{"compound": "rhombohedral RbF", "space_group": "R3m", "method": "HSE06", "atomic volume [Å3/atom]": 23, "observed": "RbF (Fm-3m): volume = 22.43 Å³/atom (diffraction)"}
{"compound": "rhombohedral ordered Mg0.8Hg0.2Te", "space_group": "R-3m", "system": "at 2 GPa", "method": "r²SCAN", "atomic volume [Å3/atom]": 26}
{"compound": "tetragonal FeCoIn", "space_group": "I4mm", "method": "MACE-MPA-0 (machine-learned potential)", "atomic volume [Å3/atom]": 15}
{"compound": "monoclinic CoCu2Sn4", "space_group": "C2/m", "method": "PET-OMat-S (machine-learned potential)", "atomic volume [Å3/atom]": 19}
{"compound": "BaSr3O8", "space_group": "Fmmm", "system": "-1% uniaxial strain along [001]", "method": "vdW-DF", "atomic volume [Å3/atom]": 17}
{"compound": "hexagonal SrTa4O11", "space_group": "P6322", "system": "+1% uniaxial strain along [1-100]", "method": "r²SCAN", "atomic volume [Å3/atom]": 13, "observed": "unstrained SrTa4O11 (P6322): volume = 13.05 Å³/atom (295 K, diffraction)"}
{"compound": "rhombohedral RbAmO2F2", "space_group": "R-3m", "system": "+2.25% biaxial strain in the (11-20) plane", "method": "r²SCAN", "remark": "doubtful: the cells may be in different spin or electronic states, so their differences needn't come from the stated change", "atomic volume [Å3/atom]": 18}
{"compound": "monoclinic RbInAs", "space_group": "C2/m", "method": "TM", "atomic volume [Å3/atom]": 32}
{"compound": "tetragonal Zr2Pb", "space_group": "I4/mcm", "method": "r²SCAN", "atomic volume [Å3/atom]": 24}
{"compound": "hexagonal WV3C2N2", "space_group": "P-6m2", "method": "GGA-PBEsol", "atomic volume [Å3/atom]": 9}
{"compound": "Fe5PtNi6", "space_group": "Cmmm", "method": "PET-OMat-S (machine-learned potential)", "atomic volume [Å3/atom]": 12}
{"compound": "tetragonal Cu3PSe4", "space_group": "I-42m", "method": "LDA", "atomic volume [Å3/atom]": 19, "observed": "Cu3PSe4 (Pmn21): volume = 20.45 Å³/atom (diffraction)"}
{"compound": "Hf3CdHg2Ga6", "space_group": "C2/m", "system": "at 12 GPa", "method": "r²SCAN", "atomic volume [Å3/atom]": 16}
{"compound": "monoclinic C22F14", "space_group": "C2/m", "system": "at 2 GPa", "method": "HSE06+D3", "atomic volume [Å3/atom]": 11, "observed": "C22F14 (C2/m) at ambient pressure: volume = 12.50 Å³/atom (diffraction)"}
{"compound": "tetragonal CrPd2Ag", "space_group": "P4/mmm", "system": "at 4 GPa", "method": "OFR2", "atomic volume [Å3/atom]": 15}
{"compound": "triclinic C5H6N2O5", "space_group": "P-1", "system": "at 6 GPa", "method": "HSE06+D3", "atomic volume [Å3/atom]": 7, "observed": "C5H6N2O5 (P-1) at ambient pressure: volume = 9.51 Å³/atom (298 K, diffraction)"}